Simulation summary

EuBi<sub>3</sub>O<sub>4</sub>Br<sub>4</sub> in P4mm
functional: r²SCAN+rVV10
local magnetic moment on Eu: 6.04 Bohr magnetons

Ni(NH<sub>3</sub>)<sub>4</sub>(NO<sub>2</sub>)<sub>2</sub> in C2/m
functional: r²SCAN+U+rVV10
local magnetic moment on Ni: 1.66 Bohr magnetons

UAm2N4 in Pbam
functional: r²SCAN
local magnetic moment on U: 0.20 Bohr magnetons
local magnetic moment on Am: 5.44 Bohr magnetons

MnRh<sub>6</sub>Ga<sub>5</sub> in Cmmm
functional: r²SCAN
local magnetic moment on Mn: 3.97 Bohr magnetons

ScZr3Co4 in Pmmm
functional: r²SCAN
local magnetic moment on Sc: -0.27 Bohr magnetons

SrCmVO<sub>4</sub> in Aem2
functional: r²SCAN+U
μ<sub>Cm</sub>: 6.30 Bohr magnetons
local magnetic moment on V: -1.46 Bohr magnetons

VNiRuPt in Pmmm
functional: r²SCAN
local magnetic moment on V: -0.94 Bohr magnetons
local magnetic moment on Ni: 0.70 Bohr magnetons
local magnetic moment on Ru: 0.85 Bohr magnetons
local magnetic moment on Pt: 0.19 Bohr magnetons

Na<sub>3</sub>CeNp<sub>2</sub>Te<sub>6</sub> in C2/m
functional: r²SCAN+rVV10
local magnetic moment on Ce: 1.04 Bohr magnetons
local magnetic moment on Np: 3.85 Bohr magnetons

FrAmF6 in R-3
functional: r²SCAN
local magnetic moment on Am: 3.81 Bohr magnetons
local magnetic moment on F: -0.06 Bohr magnetons

Pt<sub>2</sub>RhIn in I-4m2
functional: r²SCAN
local magnetic moment on Rh: 0.52 Bohr magnetons

CsUMoO<sub>6</sub> in Imma
functional: r²SCAN+U
local magnetic moment on U: 0.14 Bohr magnetons
local magnetic moment on Mo: 0.51 Bohr magnetons

rutile-like CoC<sub>4</sub>N<sub>6</sub>
functional: r²SCAN
local magnetic moment on Co: 2.56 Bohr magnetons
lab value: ordered moment = 2.67 μB (for Co, neutron powder diffraction)